Calculated properties

- GaAl2Sb3 (C2221): r2SCAN theoretical band gap 1.22 eV
- AuAlS$_2$ (C2/c), +1.5% (001) biaxial strain: HSE06 theoretical band gap 1.58 eV
- Ta2VCN2 (Cm): LDA theoretical band gap 0.00 eV
- Hf$_3$TaTi$_6$Ir$_2$ (R3m): r²SCAN+rVV10 theoretical band gap 0.00 eV
- Pt3TeS5 (Cm), -1.5% uniaxial strain along [010]: rev-vdW-DF2 theoretical band gap 0.00 eV
- TiNbZn$_6$ (P4/mmm): optB86b-vdW theoretical band gap 0.00 eV
- NaRh$_3$B (P6/mmm), in the NaPt$_3$B lattice: LDA theoretical band gap 0.00 eV
- BeZnTe$_2$ (Pmc2$_1$): M06 theoretical band gap 3.19 eV
- Zn$_3$Se$_2$Te (C222): evGW0@PBEsol theoretical band gap 1.01 eV
- ordered ZnS$_{0.6}$Se$_{0.4}$ (R$\bar{3}$m): HSE06 theoretical band gap 0.00 eV
- K3YNb2O8 (P-3m1): HSE06 theoretical band gap 5.95 eV
- pyrite-type nickel disulphide (Pa$\bar{3}$): r2SCAN theoretical band gap 0.00 eV; vs observed: band gap = 0.3 eV (vaesite, 300 K, approximate value)
- GeSn2Te2Se (C2): HISS+SOC theoretical band gap 0.41 eV
- VRh (Pm-3m), on the lattice of VCo: HSE06 theoretical band gap 0.00 eV
- Cd3Zn2S4Te (R3m): HSE06 theoretical band gap 1.20 eV
- MgGeN2 (R-3m), -3% biaxial strain in the (10-10) plane, other dimensions held: WC theoretical band gap 2.63 eV; vs observed: MgGeN2 (Pna21): band gap = 4.28 eV (film, optical transmittance)
- ordered Sn$_{0.25}$Si$_{0.75}$ (R3m): r²SCAN50 theoretical band gap 2.50 eV
- TiZn$_2$Ga (P4/mmm), in the VZn$_2$Ga lattice: r2SCAN theoretical band gap 0.00 eV
- γ-copper monoiodide, at 0.5 GPa: r²SCAN+D3(BJ) theoretical band gap 1.78 eV; vs observed: CuI (F-43m) at ambient pressure: band gap = 2.95 eV (298 K)
- La$_2$Ir$_3$Ge (R$\bar{3}$m): vdW-DF2 theoretical band gap 0.00 eV
- GaPOS$_3$ (P1), -2.4% uniaxial deformation along [001]: DD-r²SCANH theoretical band gap 4.86 eV
- BeHgS2 (I-42d): WC theoretical band gap 1.40 eV
- Zr$_4$V$_2$C$_3$ (P31m), in the Nb$_4$V$_2$C$_3$ lattice: HSE06 theoretical band gap 0.00 eV
- monoclinic InAlGa2S6 (Cm, #8): HSE06 theoretical band gap 2.26 eV
- CdHg3Zn4Se8 (P3m1), on the lattice of CdHg3Zn4S8: HSE06 theoretical band gap 0.91 eV
- PbTe (lead monotelluride) (P6$_3$/mmc), +1.6% [11$\bar{2}$0] uniaxial strain, lateral dimensions fixed: PBEsol0 theoretical band gap 0.91 eV; vs observed: unstrained PbTe (face-centred cubic): band gap = 0.29 eV
- SiAsH (P3m1), in the SiPH lattice: r²SCAN+D3(BJ) theoretical band gap 1.90 eV
- OsHBr$_6$ (C2/m), at 2 GPa: LDA theoretical band gap 0.00 eV
- Zn5S2Se2Te (R3m), +3% biaxial strain in the (10-10) plane, other dimensions held: HSE12+SOC theoretical band gap 0.96 eV
- HfGeN$_2$O (I4mm), in the HfZrN$_2$O lattice: WC theoretical band gap 0.00 eV
- wurtzite zinc monoselenide, -1% (11$\bar{2}$0) biaxial strain: LDA theoretical band gap 1.45 eV; vs observed: unstrained ZnSe (wurtzite, P63mc): band gap = 2.8 eV
- ZrNb$_3$C$_3$ (R3m): HSE12s theoretical band gap 0.00 eV